With r²SCAN, we obtain for monoclinic Li3RuO4 (P2/c, monoclinic) a volume per atom of 9 Å3/atom. In the lab, Li3RuO4 (P2/c) shows a volume of 8.96 Å³/atom (293 K, diffraction).

With r²SCAN+rVV10, we obtain for NaCaAs (Pnma) a volume per atom of 26 Å3/atom.

With r²SCAN, we obtain for Mo2MnB2 (P4/mbm) a volume per atom of 11 Å3/atom.

With r²SCAN, we obtain for Mn2(OH)3I (P21/m) a maximum magnetic moment on an individual atom of 4.21 Bohr magnetons, a magnetization of 0.00 T and an energy gain of the FM state over the most stable alternative spin configuration of -20 meV per magnetic atom.

With r²SCAN, we obtain for CaRu3Ge2 (P6/mmm) (no spin) a volume per atom of 17 Å3/atom.

With r²SCAN+rVV10, we obtain for orthorhombic CoICl (Pna21, orthorhombic) a volume per atom of 30 Å3/atom.

With HSE, we obtain for cubic Rb2NaInBr6 (Fm-3m, cubic) a computed smallest direct gap of 3.13 eV.

With r²SCAN, we obtain for tetragonal Sr4Au7Sn9 (P-4m2, tetragonal) a volume per atom of 26 Å3/atom.